Simulation summary

formula & symmetry & case & experimental value & functional & remark & result \\
\hline
Ti$_2$W$_3$ & R-3m, #166 & - & - & PBEsol+DMFT & - & maximum dynamically screened moment of a d shell in the paramagnetic state 0.192 μ_B; largest instantaneous d-electron local moment 1.612 μ_B; effective mass enhancement 1.119 \\
chalcopyrite copper gallium ditelluride & - & uniaxially strained by +3% along [100] & CuGaTe2 (I-42d): hole mass = 0.65 m_e (powder, doped, 300 K, density-of-states mass from measured Seebeck and Hall data); unstrained CuGaTe2 (chalcopyrite, I-42d): band gap = 1.23 eV & HSE06 hybrid DFT & - & computed smallest direct gap 1.255 eV; hole effective mass (harmonic mean over directions) 0.210 m0; E$_{strain}$ 3.747 meV/atom; tension-positive uniaxial stress 1.480 GPa \\
CrGaB2O6 & R-3 & +2.25% uniaxial strain along [0001], other dimensions held & - & DFT (PBEsol) & - & magnetic moment 0.30 μB/atom \\
NdCuPb & P6$_3$/mmc, #194 & - & - & TASK & not the ground state & DOS near E$_F$ (about ±0.2 eV) 2.125 states/eV per atom; spin polarisation in the vicinity of the Fermi level 69.31 %; maximum local spin moment 3.276 μ_B \\
Zr$_4$AsSe$_5$ & C2/m, #12 & (001) biaxial strain, ε = -2.4% & - & HSE06 hybrid DFT & - & DOS near E$_F$ (about ±0.2 eV) 0.314 states/eV per atom; E$_{strain}$ 13.81 meV/atom; avg. in-plane stress (+ = tension) -3.991 GPa \\
HfTi$_4$N & C2/c, #15 & - & - & mBEEF & doubtful: it includes the strain energy of another functional's geometry & formation energy from the elements -0.66 eV/atom \\
Hg3Zn5S5Se3 & P3m1 & +1% biaxial strain in the (0001) plane, other dimensions held & - & HSE06 hybrid DFT & - & computed electronic band gap 0.74 eV \\
La$_6$GeAs$_2$ & Amm2, #38 & - & - & r2SCAN meta-GGA & doubtful: the cells may differ in a second way, such as a distortion that only some of them made, so their differences needn't come from the stated change & DOS near E$_F$ (about ±0.2 eV) 1.185 states/eV per atom \\
ordered W$_{1.5}$Mo$_{0.5}$CuCo$_5$ & P4/mmm, #123 & under 2.5 GPa & - & DFT (PBEsol) & - & DOS near E$_F$ (about ±0.4 eV) 1.004 states/eV per atom; spin polarisation in the vicinity of the Fermi level -10.05 % \\
Pb$_2$ScBiO$_6$ & R-3, #148 & uniaxially strained by -0.75% along [0001] & - & mBJ & - & computed electronic band gap 2.17 eV \\
NaSrSb & P6$_3$/mmc, #194 & uniaxially strained by +1% along [1-100] & - & HSE06 hybrid DFT & - & mean transverse strain ε$_{trans}$ -0.419 % \\
BaSbSe$_2$F & P2$_1$/c, #14 & - & - & evGW0@r²SCAN & - & computed electronic band gap 2.46 eV \\
YMnC$_2$ & Cmcm, #63 & magnetic moments in a 90° spiral & - & r2SCAN meta-GGA & - & DOS near E$_F$ (about ±0.4 eV) 0.345 states/eV per atom; maximum local spin moment 1.887 μ_B \\
V$_3$Ru$_2$ & C2/m, #12 & - & - & r2SCAN meta-GGA & - & formation energy from the elements -0.31 eV/atom \\
PtCu$_3$Al & Imm2, #44 & - & - & vdW-DF-cx & - & formation energy from the elements -0.34 eV/atom \\
Sr$_3$SiO & Pnma, #62 & - & - & DFT (PBEsol) & doubtful: the gap is so narrow that the bands may be inverted & hole effective mass (harmonic mean over directions) 0.143 m0 \\
SmAg2Ge2 & I4/mmm, #139 & -1% (001) biaxial strain & - & MACE-MPA-0 (machine-learned potential) & - & E$_{strain}$ 1.594 meV/atom; avg. in-plane stress (+ = tension) -1.274 GPa \\
Mn$_2$Ge & P6$_3$/mmc, #194 & - & - & optPBE-vdW & - & DOS near E$_F$ (about ±0.2 eV) 0.964 states/eV per atom; spin polarisation in the vicinity of the Fermi level -18.38 %; maximum local spin moment 2.148 μ_B \\
PdSe (palladium monoselenide) & P6$_3$mc, #186 & - & - & vdW-DF2 & - & formation energy from the elements -0.08 eV/atom \\
USAs & P4/nmm & - & ordered moment = 1.14 μB (for U, neutron diffraction) & mBEEF & - & DOS near E$_F$ (about ±0.2 eV) 0.733 states/eV per atom; spin polarisation in the vicinity of the Fermi level 79.77 %; maximum local spin moment 2.545 μ_B \\
Ce$_2$Au$_2$O$_2$TeS & Imma, #74 & - & - & r2SCAN meta-GGA & - & formation energy from the elements -1.99 eV/atom \\
NiSbO$_4$ & I4$_1$md, #109 & - & - & r2SCAN meta-GGA & - & average volume per atom 10.5 Å³/atom \\
CaMn$_2$NbO$_6$ & P1, #1 & - & - & r²SCAN+rVV10 & - & average volume per atom 11.7 Å³/atom \\
TaAlSi & P21/m & +0.75% biaxial strain in the (010) plane & - & CHGNet 0.3.0 (machine-learned potential) & - & average volume per atom 15.7 Å³/atom \\
NaLiRaSnSe$_4$ & I-4, #82 & - & - & HSE06 hybrid DFT & - & lattice parameter a 7.372 Å; c 8.652 Å; D$_{calc}$ 4.877 g cm⁻³; mean nearest-neighbor separation 2.702 Å; shortest Ra–neighbor distance in the first coordination shell 3.468 Å; longest Ra–neighbour distance in the first coordination sphere 3.547 Å \\
Bi2Ga2Se3Te3 & R3m & - & - & r²SCAN+rVV10 & - & formation energy from the elements -0.30 eV/atom \\
GdAsO4 & I41/a & on the lattice of GdTaO4 & - & r2SCAN meta-GGA & - & maximum local spin moment 6.955 μ_B \\
baddeleyite-type TaNO & - & under 10 GPa & TaNO (P21/c) at ambient pressure: volume = 10.66 Å³/atom (diffraction) & r²SCAN+SOC & - & average volume per atom 10.3 Å³/atom \\
GaAl4BSb6 & P3m1 & - & - & PET-OMAD-S (machine-learned potential) & - & bulk modulus K 54 GPa \\
MgHg7S4Se4 & P3m1 & -1.2% biaxial strain in the (11-20) plane & - & r2SCAN meta-GGA & - & perpendicular strain ε$_⊥$ along the (11-20) normal 1.456 % \\
Cd$_2$TaN$_3$ & C2/m, #12 & +2.4% strain along the [100] axis, no transverse cell relaxation & - & DFT (PBEsol) & doubtful & hole effective mass (harmonic mean over directions) 0.604 m0 \\
brownmillerite Sr2In2O5 & Ima2 & - & - & MN12-SX & - & computed smallest direct gap 1.688 eV \\